First-principles data

Crystal & Space group & Case & experimental value & Functional & Remark & Result \\
\hline
InBAsSb & Pmm2 & (001)-plane biaxial strain: +1%, cell clamped out of plane & - & DFT-PBEsol & - & average DOS within approximately ±0.2 eV of the Fermi level 0.411 states/eV per atom; ⟨v_F⟩ 6.582 10⁵ m/s; energy difference ΔE with respect to the unstrained lattice 1.636 meV/atom; mean in-plane stress (negative in compression) 1.420 GPa \\
HfMoN₂ & P3̄m1 & - & - & PW91 & - & average DOS within approximately ±0.2 eV of the Fermi level 0.269 states/eV per atom; ⟨v_F⟩ 3.892 10⁵ m/s \\
TaMoIrCo5 & Amm2 & +3% biaxial strain in the (001) plane & - & DFT-PBE & - & average DOS within approximately ±0.2 eV of the Fermi level 0.827 states/eV per atom; spin polarisation of the electronic states near the Fermi level -3.10 %; maximum atom-resolved spin moment 0.843 μB; energy difference ΔE with respect to the unstrained lattice 30.58 meV/atom; mean in-plane stress (negative in compression) 12.76 GPa \\
Ag₄CuNiSn₂ & Pm & (010)-plane biaxial strain: -3.6%, cell clamped out of plane & - & DFT-PBEsol & - & average DOS within approximately ±0.2 eV of the Fermi level 0.349 states/eV per atom; energy difference ΔE with respect to the unstrained lattice 38.18 meV/atom; mean in-plane stress (negative in compression) -11.32 GPa \\
Ag₂TlSe₂ & I4/mmm & - & - & vdW-DF-cx & - & average DOS within approximately ±0.2 eV of the Fermi level 0.721 states/eV per atom \\
FeCo2 & P-6m2 & +2.4% biaxial strain in the (0001) plane & - & DFT-PBEsol & - & average DOS within approximately ±0.2 eV of the Fermi level 1.446 states/eV per atom; spin polarisation of the electronic states near the Fermi level -29.87 %; maximum atom-resolved spin moment 2.242 μB; energy difference ΔE with respect to the unstrained lattice 12.93 meV/atom; mean in-plane stress (negative in compression) 7.552 GPa \\
MnSi & F-43m & - & MnSi (cubic B20, P213): ordered moment = 0.4 μB (for Mn, 0 K) & DFT-PBEsol & - & average DOS within approximately ±0.2 eV of the Fermi level 0.634 states/eV per atom; ⟨v_F⟩ 4.709 10⁵ m/s; spin polarisation of the electronic states near the Fermi level -14.28 %; maximum atom-resolved spin moment 2.712 μB \\
Nb₅C₂N₃ & R3̄m & - & - & DFT-PBE & doubtful & average DOS within approximately ±0.2 eV of the Fermi level 0.412 states/eV per atom \\
Ta₂NbW₂C₅ & R3̄m & pressurized to 10 GPa & - & LAK & - & average DOS within approximately ±0.2 eV of the Fermi level 0.288 states/eV per atom \\
Zn₂SbBr & P3m1 & - & - & PBE+D3(BJ) & - & average DOS within approximately ±0.2 eV of the Fermi level 0.157 states/eV per atom \\
PbRuAs2 & R3m & - & - & r2SCAN+rVV10 & - & average DOS within approximately ±0.2 eV of the Fermi level 0.770 states/eV per atom; ⟨v_F⟩ 3.935 10⁵ m/s \\
α-tin & Fd3̄m & - & - & revPBE & doubtful & average DOS within approximately ±0.2 eV of the Fermi level 0.084 states/eV per atom \\
VSe2 & P-3m1 & - & - & PBE+D3(BJ) & not the ground state & average DOS within approximately ±0.2 eV of the Fermi level 0.649 states/eV per atom; ⟨v_F⟩ 3.343 10⁵ m/s; spin polarisation of the electronic states near the Fermi level 0.26 %; maximum atom-resolved spin moment 0.481 μB; Drude plasma frequency for light polarized in the basal plane 3.943 eV; ρ × λ (directional average) 15.93 10⁻¹⁶ Ω m² \\
Nb₆PtPd & P4/mmm & - & - & DFT-PBEsol & - & average DOS within approximately ±0.2 eV of the Fermi level 1.038 states/eV per atom \\
C3Si5 & Cm & - & - & DFT-PBE & - & average DOS within approximately ±0.2 eV of the Fermi level 0.213 states/eV per atom \\
breithauptite (NiSb) & P63/mmc & +2% uniaxial strain along [0001] & - & DFT (LDA) & - & average DOS within approximately ±0.2 eV of the Fermi level 0.454 states/eV per atom; ⟨v_F⟩ 6.587 10⁵ m/s; energy difference ΔE with respect to the unstrained lattice 2.545 meV/atom; uniaxial normal stress (compression negative) 3.036 GPa \\
Ti₂W₂Cu & Cm & +2% [010] uniaxial strain, lateral dimensions fixed & - & DFT (LDA) & - & average DOS within approximately ±0.2 eV of the Fermi level 1.028 states/eV per atom \\
LiCuO₂ & P3m1 & - & - & DFT-PBEsol & - & average DOS within approximately ±0.2 eV of the Fermi level 1.103 states/eV per atom; ⟨v_F⟩ 1.259 10⁵ m/s \\
CoTaSe₂Te₂ & P6̄m2 & - & - & DFT-r2SCAN & - & average DOS within approximately ±0.2 eV of the Fermi level 0.718 states/eV per atom \\
α-manganese sulfide & - & - & ordered moment = 5 μB (α, for Mn, low temperature, neutron diffraction) & DFT-r2SCAN & not the ground state & average DOS within approximately ±0.2 eV of the Fermi level 0.125 states/eV per atom; spin polarisation of the electronic states near the Fermi level 27.83 %; maximum atom-resolved spin moment 4.401 μB \\
NbTa3Si4 & Pmm2 & - & - & DFT (LDA) & - & average DOS within approximately ±0.2 eV of the Fermi level 0.356 states/eV per atom \\
ordered Zr₀.₆Ti₀.₄N & C2/m & -3% isotropic strain within the (100) plane & - & DFT-PBE & - & average DOS within approximately ±0.2 eV of the Fermi level 0.380 states/eV per atom; energy difference ΔE with respect to the unstrained lattice 37.41 meV/atom; mean in-plane stress (negative in compression) -18.91 GPa \\
VSSe & P3m1 & - & - & DFT-r2SCAN & doubtful & average DOS within approximately ±0.2 eV of the Fermi level 0.387 states/eV per atom; maximum atom-resolved spin moment 1.006 μB \\
Hf₂Zr₂C₃N & R3̄m & -2.4% isotropic strain within the (0001) plane & - & LAK & - & average DOS within approximately ±0.2 eV of the Fermi level 0.145 states/eV per atom \\
Ti2VCN2 & P-3m1 & - & - & SCAN & doubtful & average DOS within approximately ±0.2 eV of the Fermi level 0.456 states/eV per atom \\
gold dioxide & Cmcm & (001)-plane biaxial strain: +3%, cell clamped out of plane & - & r2SCAN+rVV10 & - & average DOS within approximately ±0.2 eV of the Fermi level 0.759 states/eV per atom \\
Ti2NbTa2C5 & R3m & - & - & optB88-vdW & - & average DOS within approximately ±0.2 eV of the Fermi level 0.307 states/eV per atom \\
LiNbO3-type InFeO₃ & - & +1% isotropic strain within the (112̄0) plane & - & DFT-PBEsol & not the ground state & average DOS within approximately ±0.2 eV of the Fermi level 0.746 states/eV per atom; spin polarisation of the electronic states near the Fermi level -65.70 %; maximum atom-resolved spin moment 2.775 μB \\
CoPt₂Al & P3m1 & pressurized to 10 GPa & - & DFT-PBEsol & - & average DOS within approximately ±0.2 eV of the Fermi level 0.967 states/eV per atom; ⟨v_F⟩ 3.114 10⁵ m/s; spin polarisation of the electronic states near the Fermi level -41.27 %; maximum atom-resolved spin moment 1.088 μB \\
WFeB8 & C2/m & - & - & PBE+rVV10L & - & average DOS within approximately ±0.2 eV of the Fermi level 0.111 states/eV per atom \\
TaTiN₂ & Imm2 & in the TaVN₂ lattice & - & DFT-PBE & - & average DOS within approximately ±0.2 eV of the Fermi level 0.627 states/eV per atom; ⟨v_F⟩ 2.685 10⁵ m/s \\
IrPtSi₄ & P4/mmm & [100]–[001] shear strain: +4.5% & - & DFT-r2SCAN & - & average DOS within approximately ±0.2 eV of the Fermi level 0.190 states/eV per atom \\